First-principles data

## (100)-oriented AlNiCo2 surface in I4/mmm, film thickness 3.5 Å
PBEsol results
net magnetic moment: 0.85 μB per atom

## ordered Co2Hf0.5Zr0.5Si2 in C2/m
PBEsol results
formation energy: -0.85 eV per atom

## (110)-oriented InPdLi2 surface in F-43m, film thickness 6.7 Å
LDA results
surface energy: 1.16 J/m²

## Zr3Hf2CN4 in Cm
r2SCAN results
lattice constant a: 5.618 Å
lattice constant b: 3.244 Å
lattice constant c: 13.35 Å

## BiAgKCsI2Br4 in I-4m2
PBEsol results
volume: 37.1 Å³ per atom

## ordered Sb2Se1.25S1.75 in Pm
HSE06@PBE results
calculated band gap: 1.37 eV

## (11-20)-oriented magnesium phosphide surface in P-3m1, film thickness 8.3 Å
HSEsol results
ionization potential: 4.75 eV

## Be3Te2S in Cc, Li substituting for Be (site 3 of 3), 1 in 18
LDA results
calculated widest gap near the Fermi level: 3.089 eV
calculated gap between filled and empty levels: 0.000 eV

## Pd5CdSe in P4/mmm, Pt substituting for Pd (11-fold site), 10% Pt
PBE results
density of states within about 0.4 eV of the Fermi level: 0.380 states/eV per atom

## rutile germania in P4_2/mnm, iron atom occupying a germanium lattice site, 1 out of 8
PBEsol results
lattice constant a: 4.416 Å
lattice constant c: 2.897 Å
mean distance from the doped site to its 6 nearest neighbours: 1.881 Å
change in volume per atom: -0.711 %

## (110)-oriented Al2PtRh surface in P4/mmm, film thickness 4.4 Å
PBE results
work function: 4.87 eV

## HfTiSi2 in Pmn21
revPBE results
remark: doubtful: it includes the strain energy of another functional's geometry
formation energy: -0.75 eV per atom

## Pt2SSe2Te, Ga substituting for Pt (next to 3 Se and 3 Te) in a sheet, 1 in 8
LDA results
calculated gap between filled and empty levels: 0.000 eV

## (111)-oriented nickel surface in Fm-3m, film thickness 6.0 Å
WC results
calculated band gap: 0.00 eV
observed: bulk Ni (Fm-3m): band gap 0 eV (a metal, no gap)

## Bi2Ca in Cmcm
PBEsol results
volume: 29.9 Å³ per atom
observed: volume 30.82 Å³/atom (diffraction)

## Lu2YF9 in P-3m1, neutral hydrogen in an interstitial position, 36-atom cell, chemical potentials of the pure elements
PBEsol results
formation energy: 3.84 eV

## LiPSe2 in Cc
PBE results
mean distance from P to its 3 nearest neighbours: 2.327 Å

## rock-salt YSb in Fm-3m, (110) surface, 10.8 Å film
r2SCAN results
remark: doubtful: it includes the strain energy of another functional's geometry
surface energy: 1.15 J/m²

## MoW2TaSe8 in P3m1, bismuth atom occupying a tungsten lattice site (site 2 of 2), with 25% bismuth
PBE+D3(BJ) results
lattice constant a: 3.347 Å
lattice constant c: 25.85 Å
mean distance from the doped site to its 6 nearest neighbours: 2.922 Å
change in volume per atom: 3.501 %

## Y7TiN8 in Cm, far pair
PBEsol results
remark: doubtful
interaction energy of the pair (negative for attraction): 0.060 eV

## (010)-oriented Nb2TaN3 surface in Amm2, film thickness 7.4 Å
PBE results
density of states within about 0.2 eV of the Fermi level: 0.553 states/eV per atom

## (11-20)-oriented ordered In0.5Ga0.5Sb surface in P3m1, film thickness 11.1 Å
HSE06 results
ionization potential: 5.00 eV

## NaHFCl in R3m, (11-20) surface, 8.1 Å film
PW91 results
ionization potential: 7.11 eV

## AgMn3N in C222, magnesium atom occupying a manganese lattice site (site 2 of 2), 1 out of 18
HSE03 results
net spin moment of the cell: 3.554 μB
largest spin moment on one atom: 3.332 μB